Simulation summary

## Hf4NbC4N (Cm)
GGA-PBEsol results
volume: 11.8 Å³ per atom

## Zn7Pd16Zr6 (Fm-3m, no. 225)
r²SCAN results
volume: 16.0 Å³ per atom

## CaMn2O4 (Fddd)
r2SCAN+U results
volume: 11.8 Å³ per atom
measured: CaMn2O4 (Pbcm): volume = 10.89 Å³/atom (293 K, diffraction)

## lithium tungstate (I-4, no. 82)
r²SCAN results
volume: 13.4 Å³ per atom
measured: Li2WO4 (C2/c): volume = 10.36 Å³/atom (diffraction)

## copper(II) hydrogen sulfate (P2_1/c, no. 14)
r2SCAN+U+rVV10 results
volume: 10.9 Å³ per atom

## larnite (dicalcium silicate)
r²SCAN results
volume: 12.2 Å³ per atom
measured: volume = 12.24 Å³/atom (diffraction)

## beta-gallium(III) selenide
r²SCAN results
volume: 25.2 Å³ per atom
measured: volume = 24.56 Å³/atom (diffraction)

## TiGeO4 (Pmn2_1, no. 31)
r²SCAN results
volume: 9.9 Å³ per atom

## Ag2NiY2 (I4/mmm, no. 139)
r²SCAN results
volume: 20.4 Å³ per atom

## Li4GaAl3Te4Se4 (P1)
HSE06+D3 results
volume: 24.8 Å³ per atom

## Zr11Pb2N10 (C2/m, no. 12)
r²SCAN results
volume: 14.1 Å³ per atom

## Al12La11O35 (Amm2, no. 38)
r²SCAN results
volume: 11.2 Å³ per atom

## W4ThSrSi4C2 (P4/mmm, no. 123)
r²SCAN results
volume: 16.3 Å³ per atom

## CaFe3O13P3 (P2_1/m, no. 11)
r2SCAN+U results
volume: 12.0 Å³ per atom
measured: volume = 11.91 Å³/atom (293 K, diffraction)

## AgCuCdSiTe4 (I-4)
HSE06+D3 results
volume: 28.3 Å³ per atom

## Al7Ga8Ag15LaLiSe32 (P1, no. 1)
HSEsol results
volume: 24.4 Å³ per atom